DFT results

| Formula | Space group | experiment | Method | Remark | Result |
|---|---|---|---|---|---|
| sulvanite-type copper niobium selenide | - | smallest direct gap 2.45 eV (powder, optical absorption) | HSE06 | - | calculated smallest valence-to-conduction band separation at the same k-point 2.74 eV |
| rhombohedral Ba2 La2 O12 W2 Zn1 | R-3 | band gap 3.75 eV (powder, diffuse reflectance) | HSE06 | - | calculated smallest valence-to-conduction band separation at the same k-point 4.75 eV |
| orthorhombic F4 Hg2 Pd1 | Immm | - | HSE06 | - | calculated smallest valence-to-conduction band separation at the same k-point 2.92 eV |
| monoclinic Pt1 Se4 Zr1 | P2/c | - | HSE06 | - | calculated smallest valence-to-conduction band separation at the same k-point 1.29 eV |
| TlSr2BiS4 | P2/c | - | r2SCAN+rVV10 | - | calculated smallest valence-to-conduction band separation at the same k-point 1.77 eV |
| monoclinic K1 S2 Sb1 | C2/c | band gap 1.67 eV (polycrystal, 300 K, database entry flagged as not calculated) | r2SCAN+rVV10 | - | calculated smallest valence-to-conduction band separation at the same k-point 1.78 eV |
| orthorhombic Cd1 Cs1 Sc1 Te3 | Cmcm | - | HSE06 | - | calculated smallest valence-to-conduction band separation at the same k-point 1.81 eV |
| SbAsO4 | P21/m | - | r2SCAN+D4 | - | calculated smallest valence-to-conduction band separation at the same k-point 4.11 eV |
| orthorhombic As4 Ba3 Cu1 Ta1 | Pmc2_1 | - | HSE06 | - | calculated smallest valence-to-conduction band separation at the same k-point 1.64 eV; density ρ 5.68 g/cm³; decomposition energy ΔE_d (compound minus competing phases) 30 meV/atom |
| hexagonal Na1 Nb1 O2 | P-6m2 | - | HSE06 | - | calculated smallest valence-to-conduction band separation at the same k-point 2.44 eV; density ρ 5.65 g/cm³; decomposition energy ΔE_d (compound minus competing phases) 12 meV/atom |
| rhombohedral Cl3 Cs1 Si1 | R3m | - | HSE06 | - | calculated smallest valence-to-conduction band separation at the same k-point 3.27 eV |
| monoclinic La1 O6 Ti1 V1 | Cm | - | HSE06 | - | calculated smallest valence-to-conduction band separation at the same k-point 3.53 eV |
| tetragonal Be1 Li1 P1 | P4/nmm | - | r2SCAN+rVV10 | - | calculated smallest valence-to-conduction band separation at the same k-point 1.96 eV |
| vacancy-ordered double perovskite cesium hexabromostannate(IV) | Fm-3m | - | r2SCAN+rVV10 | - | calculated smallest valence-to-conduction band separation at the same k-point 1.66 eV |
| anatase titanium(IV) oxide | I4_1/amd | smallest direct gap 3.5 eV (anatase) | HSE06 | - | calculated smallest valence-to-conduction band separation at the same k-point 3.97 eV |
| orthorhombic I1 Se1 Tl3 | Cmcm | - | HSE06 | - | calculated smallest valence-to-conduction band separation at the same k-point 0.97 eV |
| rhombohedral La1 Nb1 O6 Ti1 | R3 | - | HSE06 | - | calculated smallest valence-to-conduction band separation at the same k-point 3.68 eV |
| trigonal Ca1 Cd1 Cl1 P1 | P-3m1 | - | HSE06 | - | calculated smallest valence-to-conduction band separation at the same k-point 2.41 eV |
| orthorhombic I6 K2 Mg1 Sr1 | Cmc2_1 | - | HSE06 | - | calculated smallest valence-to-conduction band separation at the same k-point 4.54 eV |
| monoclinic Sr(SCN)2 (strontium thiocyanate) | C2/m | - | HSE06 | - | calculated smallest valence-to-conduction band separation at the same k-point 4.41 eV |
| tetragonal Li7VN4 (lithium nitridovanadate) | P4_2/nmc | - | r²SCAN | - | calculated smallest valence-to-conduction band separation at the same k-point 2.62 eV |
| trigonal Cl8 Mg1 O6 Tb6 | P-3m1 | - | HSE06 | 4f levels left out | calculated smallest valence-to-conduction band separation at the same k-point 6.22 eV |
| hexagonal La1 Li3 O3 | P6_3/mmc | - | HSE06 | - | calculated smallest valence-to-conduction band separation at the same k-point 4.02 eV; density ρ 3.65 g/cm³; decomposition energy ΔE_d (compound minus competing phases) 249 meV/atom |
| rhombohedral ordered W0.5Mo0.5Se2 | R3m | W0.5Mo0.5Se2 (monolayer, P63/mmc): optical gap 1.65 eV (monolayer, 12 K, photoluminescence); W0.5Mo0.5Se2 (alloy, P63/mmc): smallest direct gap 1.56 eV (optical absorption at room temperature) | HSE06+D3 | - | calculated smallest valence-to-conduction band separation at the same k-point 1.93 eV; calculated SOC-corrected band gap 1.25 eV; density ρ 8.34 g/cm³; decomposition energy ΔE_d (compound minus competing phases) 27 meV/atom |